Computed values

* beta-Sn-type InSb, -0.5% isotropic strain within the (001) plane: DFT-PBEsol volume per atom 26.6 Å³/atom [measured: unstrained InSb (F-43m): volume = 33.85 Å³/atom (diffraction)]
* Chevrel phase CaMo₆S₈, ε_[0001] = +0.8%, uniaxial: GFN1-xTB (tight binding) volume per atom 17.8 Å³/atom
* GeSi₃C₃Sn (Pm, no. 6), ε_[001] = +1.5%, uniaxial: DFT (r2SCAN) volume per atom 14.1 Å³/atom
* ordered Sn₀.₅Si₀.₅O₂ (Cmmm, no. 65), -0.5% isotropic strain within the (001) plane: DFT-PBEsol volume per atom 9.9 Å³/atom
* Fe2CoPt2 (I4mm): DFT-PBEsol volume per atom 12.9 Å³/atom
* PbCdS₂ (P3m1, no. 156): DFT-PBEsol volume per atom 29.1 Å³/atom
* CSi₃ (P3m1, no. 156), ε_[0001] = +1%, uniaxial: Tersoff (force field) volume per atom 14.5 Å³/atom
* W₆Ti (Fmmm, no. 69), +1.2% isotropic strain within the (001) plane: DFT-PBEsol volume per atom 15.9 Å³/atom
* rocksalt HfN (Fm3̄m, no. 225): DFT-PBE volume per atom 11.8 Å³/atom [measured: volume = 11.53 Å³/atom (diffraction)]
* Cu3Au-type SnPt₃, -2.25% isotropic strain within the (110) plane: PW91 volume per atom 16.6 Å³/atom [measured: unstrained SnPt3 (Pm-3m): volume = 16.00 Å³/atom (diffraction)]
* tetragonal RuSrO₃ (I4/mcm, no. 140), 5 GPa: DFT-PBEsol volume per atom 11.6 Å³/atom [measured: RuSrO3 (Pnma) at ambient pressure: volume = 12.08 Å³/atom (diffraction)]
* Al2SeS (R3m): DFT (LDA) volume per atom 22.3 Å³/atom
* In6GaAlN8 (P3m1), -3% uniaxial strain along [0001]: PET-OMat-S (machine-learned potential) volume per atom 14.5 Å³/atom
* Fe2As (P4/nmm): DFT (LDA) volume per atom 11.8 Å³/atom [measured: volume = 13.10 Å³/atom (diffraction)]
* Zn₂KBO₃Cl₂ (R32, no. 155), +1.6% isotropic strain within the (0001) plane: DFT-PBEsol volume per atom 20.5 Å³/atom
* ordered NiGe₀.₅Si₀.₅ (Pmc2₁, no. 26), ε_[001] = +2%, uniaxial: DFT-PBE volume per atom 13.1 Å³/atom
* WSiC₂ (P6₃mc, no. 186), -1.2% isotropic strain within the (101̄0) plane: PET-MAD-S 1.6 (machine-learned potential) volume per atom 11.3 Å³/atom
* Tl₃Au₆Gd₂ (R3̄c, no. 167): PBE+U volume per atom 23.8 Å³/atom
* Si₃As₄ (P31c, no. 159), -1.2% isotropic strain within the (0001) plane: PET-MAD-S 1.6+D3(BJ) (machine-learned potential) volume per atom 22.4 Å³/atom
* Mn₂LaGe₂C (P4/mmm, no. 123): MACE-MPA-0 (machine-learned potential) volume per atom 15.2 Å³/atom
* Ta2NbBiO10 (Pm): DFT-PBE volume per atom 14.9 Å³/atom
* CrAgS₂ (R3m, no. 160), +2% isotropic strain within the (0001) plane: DFT (r2SCAN) volume per atom 18.8 Å³/atom [measured: unstrained CrAgS2 (R3m): volume = 18.11 Å³/atom (diffraction)]
* ordered W₀.₂₅Mo₀.₇₅S₂ (Pmm2, no. 25): GFN1-xTB (tight binding) (remark: doubtful: it relaxed to a cell whose proportions differ from the given one's by over 8%) volume per atom 17.6 Å³/atom
* NiPtGeSi (Pmc2₁, no. 26), ε_[001] = +3%, uniaxial: DFT-PBE volume per atom 14.8 Å³/atom
* InLiOTe (Pmm2, no. 25), +1.6% isotropic strain within the (001) plane: DFT (LDA) volume per atom 19.9 Å³/atom
* rhombohedral GeTe, 3 GPa: DFT (LDA) volume per atom 24.6 Å³/atom [measured: GeTe (Fm-3m) at ambient pressure: volume = 26.81 Å³/atom (diffraction)]
* CoNi4Si10 (R-3m), -1.2% biaxial strain in the (0001) plane: PET-OMat-S (machine-learned potential) volume per atom 13.0 Å³/atom
* Cu₂NiCo (P3m1, no. 156), -2% isotropic strain within the (0001) plane: PET-OMat-S (machine-learned potential) volume per atom 11.0 Å³/atom
* Au₈Ca₃ (Im3̄m, no. 229), 1.5 GPa: DFT (r2SCAN) volume per atom 21.9 Å³/atom
* CdKCl₃ (Pm3̄m, no. 221): PET-OMAD-S (machine-learned potential) volume per atom 27.4 Å³/atom
* alpha-Ta₂C (P3̄m1, no. 164), -1% isotropic strain within the (0001) plane: revPBE volume per atom 13.9 Å³/atom [measured: unstrained Ta2C (P-3m1): volume = 13.77 Å³/atom (293 K, diffraction)]
* PdAg3 (Cmmm): DFT-PBE volume per atom 17.1 Å³/atom